Computed values

Calculations on MnPSe₃ (manganese phosphorus triselenide) (space group #148) with B3LYP (remark: it relaxed far from the starting structure) yield a formation energy per atom of -0.54 eV per atom.
Calculations on RbTi2(PO4)3 (space group R-3c) with AM05 yield an orientation-averaged shear modulus G of 59.0 GPa, a polycrystalline Young's modulus E of 152 GPa, a Poisson's ratio of a randomly oriented polycrystal of 0.288, an elastic stiffness c11 of 170 GPa, an elastic stiffness c12 of 68.4 GPa and an elastic stiffness c13 of 100 GPa.
Calculations on ZrSeS (space group P3m1) with HSEsol yield a calculated E_g (direct) of 1.98 eV.
With rev-vdW-DF2, we obtain for Cs₂Ba₃(P₂O₇)₂ (space group #19) a formation energy per atom of -2.74 eV per atom.
With HISS, we obtain for Li₂In₂SiS₆ (space group #9) (on the r2SCAN structure) a calculated E_g (direct) of 3.75 eV. In the lab, Li2In2SiS6 (Cc) shows a band gap of 3.61 eV (powder).
Calculations on indium antimonide-I (on the r2SCAN+rVV10 structure) with CAM-B3LYP yield a calculated band gap of 2.31 eV. Experiment gives InSb (F-43m) a band gap of 0.17 eV (ZnS type, 298 K).
With B3LYP, we obtain for Ba₂TiO₄ (barium orthotitanate) (space group #14) an average volume per atom of 18.4 Å^3/atom. Measurements on it find a volume of 17.61 Å³/atom (diffraction).
Calculations on chalcopyrite ZnGeP2 (space group I-42d) with revPBE yield an elastic stiffness c33 of 114 GPa, an elastic stiffness c44 of 60.9 GPa and an elastic stiffness c66 of 59.6 GPa.
Calculations on Bi₂Hg₃S₂Cl₈ (space group #12) with vdW-DF2 yield a formation energy per atom of -0.83 eV per atom.
Calculations on lanthanum zirconate pyrochlore with SCAN yield an elastic stiffness c33 of 283 GPa, an elastic stiffness c44 of 90.9 GPa and an elastic stiffness c66 of 90.9 GPa.
With r2SCAN0, we obtain for Sb₅O₇I (space group #14) a calculated E_g (direct) of 4.70 eV. In experiments on it, the optical gap is 3.3 eV (2MC, single crystal, 298 K, optical absorption edge).
Calculations on Ba₃GeS₅ (space group #62) (on the r2SCAN+rVV10 structure) with LC-ωPBE yield a calculated E_g (direct) of 8.32 eV. In the lab, Ba3GeS5 (Pnma) shows a band gap of 3.0 eV (orthorhombic, single crystal).
Calculations on La3CuO2S3 (space group Pnma) with r2SCAN0 yield a formation energy per atom of -2.81 eV per atom.
Calculations on BaTi₄O₉ (barium tetratitanate) (space group #59) with r2SCANh yield a calculated band gap of 4.15 eV. Experiment gives it a band gap of 3.7 eV.
With vdW-DF2, we obtain for Na₂MnGe₂Se₆ (space group #140) a calculated E_g (direct) of 0.85 eV.
Calculations on tetragonal cerium dicarbide (space group #139) with revTPSS yield an average volume per atom of 14.7 Å^3/atom. In the lab, it shows a volume of 16.21 Å³/atom (diffraction).
With r2SCAN+D4, we obtain for Ag7PbP3S12 (space group P21/c) a formation energy per atom of -0.31 eV per atom.
With AM05, we obtain for IrGe (space group #62) an average volume per atom of 15.3 Å^3/atom. As measured, IrGe (Pnma) has a volume of 15.37 Å³/atom (diffraction).
Calculations on KAsSe₂ (space group #9) with vdW-DF3-opt2 yield an a of 7.725 Å, a b-axis lattice constant of 10.361 Å, a unit cell dimension c of 12.686 Å and a lattice parameter β of 108.90 degrees.
Calculations on LBO (lithium triborate) with vdW-DF-cx yield a formation energy per atom of -2.48 eV per atom. In experiments on it, the formation enthalpy is -1113.7 kcal/mol for Li2B6O10, or -2.683 eV/atom (polycrystal, 298 K, solution calorimetry).
With HISS, we obtain for Cu₃SbSe₄ (space group #121) (on the r2SCAN structure) a calculated E_g (direct) of 0.28 eV. In experiments on it, the band gap is 0.31 eV (298 K).
Calculations on rock-salt PbTe (space group Fm-3m) with RPBE yield a v_L of 2.89 km/s, a shear wave velocity of 1.71 km/s and a Debye temperature of 163 K. In experiments on it, the longitudinal speed of sound is 2807 m/s, the transverse speed of sound is 1610 m/s (rock-salt, ultrasonic) and the Debye temperature is 125 K (cubic, single crystal).
With PBEsol, we obtain for Sc5Ge3 (space group P63/mcm) an a of 7.876 Å. Measurements on it find a = 7.94, c = 5.88 Å (hexagonal).
Calculations on Tl₄PbTe₃ (space group #140) with r2SCAN0 yield an average volume per atom of 33.3 Å^3/atom. Experimentally, it has a volume of 31.96 Å³/atom (diffraction).